Calculations on MgO2 in Pa-3 with r²SCAN yield a calculated band gap of 4.69 eV. In experiments on MgO2 (Pa-3), the optical gap is 4.41 eV (nanostructure, UV-Vis absorption).